Calculated properties

crystal	symmetry	case	observed	functional	remark	result
W5SiN6	P3m1	-	-	HSE06	-	density of electronic states g(E) within roughly 0.4 eV on either side of the Fermi level 0.408 states/eV per atom
rhombohedral Co1 Fe4 Ge2	R-3m	-	-	BEEF-vdW	-	density of electronic states g(E) within roughly 0.2 eV on either side of the Fermi level 0.513 states/eV per atom; DOS spin polarization near EF 16.40 %; highest spin moment of any atom 2.333 μB
tetragonal Co4 Pt3 Ti1	I4/mmm	pressure: 9 GPa	-	GAM	doubtful	net magnetization 0.79 Bohr magnetons per atom
monoclinic Hf5 Rh1	C2/m	-	-	PBEsol+DMFT	-	largest screened d-shell local moment in the paramagnetic phase 0.051 μB; highest instantaneous on-site magnetic moment of the d electrons 1.229 μB; quasiparticle mass renormalization 1.008
tetragonal Fe2 In1 O1	I41/amd	-	-	CHGNet 0.3.0 (machine-learned potential)	not the ground state	lowest Γ-point phonon frequency excluding acoustic modes (imaginary reported as negative) -185.1 cm⁻¹
tetragonal Co1 Ni1 Rh6	I4/mmm	-	-	HSE06	-	calculated E_gap 0.00 eV
cubic Am1 O2	Fm-3m	-	volume = 12.95 Å³/atom (diffraction)	LDA+U	-	average volume per atom 12.7 A^3/atom
monoclinic Mg4 O5 Sr1	C2/m	under biaxial strain of +4.5% in the (001) plane, other dimensions fixed	-	r2SCAN	-	conduction-band effective mass 0.35 m0
tetragonal Ge1 In2 Zr5	I4/mmm	-	-	PET-OMat-S (machine-learned potential)	-	G_Hill 38.02 GPa; Young's modulus E in the Hill approximation 100.8 GPa; C11 125.2 GPa; C12 85.48 GPa; C13 83.94 GPa; C33 115.2 GPa
tetragonal Br4 Rb2 S1	I4/mmm	-	-	rSCAN	-	formation enthalpy -1.21 eV atom⁻¹
Cs2Cu2Cd2Se3S	Cm	+1.5% uniaxial strain along [100]	-	PBEsol	doubtful	hole effective mass mh* harmonically averaged over directions 1.167 m0
triclinic C20H14N2	P-1	pressure: 3 GPa	-	vdW-DF2	-	hole effective mass mh* harmonically averaged over directions 2.605 m0
tetragonal Co1 Hf4 Zr1	P4/mmm	uniaxial strain ε = +2.4% along [001]	-	SevenNet-l3i5 (machine-learned potential)	-	average volume per atom 20.2 A^3/atom
orthorhombic Al2 B2 Co1 Mn2	Cmmm	-	-	SevenNet-0 (machine-learned potential)	doubtful: it relaxed to a cell whose proportions differ from the given one's by over 8%	G_Hill 70.62 GPa; Young's modulus E in the Hill approximation 189.6 GPa; VRH Poisson's ratio 0.342; isotropic aggregate VP 7.083 km s⁻¹; polycrystalline transverse sound velocity 3.469 km s⁻¹; θD^el 540.6 K
monoclinic Cs2 Hg1 Se2	C2/m	under biaxial strain of +2.4% in the (001) plane, other dimensions fixed	unstrained Cs2 Hg1 Se2 (Pbam): optical gap = 2.9 eV (powder, diffuse reflectance onset)	rVV10	-	calculated smallest direct gap 1.428 eV
monoclinic Cr2 N4 Nb1 Ti1	P2/m	uud state	-	LDA	-	calculated E_gap 0.00 eV
orthorhombic O6 Sn1 Sr2 Zr1	Pmm2	-	-	r2SCAN	doubtful	average volume per atom 13.9 A^3/atom
orthorhombic Ge1 V5	Cmmm	under biaxial strain of +1.5% in the (100) plane, other dimensions fixed	-	r2SCAN	-	density of electronic states g(E) within roughly 0.2 eV on either side of the Fermi level 0.863 states/eV per atom; strain energy 7.595 meV atom⁻¹; half-trace of the in-plane stress tensor (compression negative) 6.073 GPa
cubic ordered Ti0.5Zr0.5Al2	F-43m	-	-	r2SCAN	-	average volume per atom 16.7 A^3/atom
Sn4ZnTe5	R-3m	-	-	PET-OMat-S (machine-learned potential)	-	lowest Γ-point phonon frequency excluding acoustic modes (imaginary reported as negative) -31.72 cm⁻¹
cubic Au1 Pt4 U1	F-43m	-	-	PET-OMat-S (machine-learned potential)	-	average volume per atom 17.8 A^3/atom
cubic Ca1 H2	Fm-3m	-0.5% (001) biaxial strain	-	HSE06	-	calculated smallest direct gap 4.163 eV; strain energy 0.304 meV atom⁻¹; half-trace of the in-plane stress tensor (compression negative) -0.557 GPa
monoclinic Bi1 In1 S2	P2/c	-	-	BEEF-vdW	-	density of electronic states g(E) within roughly 0.2 eV on either side of the Fermi level 0.161 states/eV per atom
monoclinic C4H12Al2B12Cl12	P21/c	pressure: 1 GPa	C4H12Al2B12Cl12 (P21/c): a = 8.907, b = 10.447, c = 14.033 Å (single crystal, 100 K, single-crystal X-ray diffraction, on the paper's own axes)	HSE06+D3	-	unit-cell edge length a 8.729 angstrom; b 10.16 angstrom; unit-cell edge length c 13.73 angstrom; crystallographic density Dx 1.837 g/cc; average nearest-neighbor distance 1.518 angstrom; shortest B–X distance (X in the first shell) 1.742 angstrom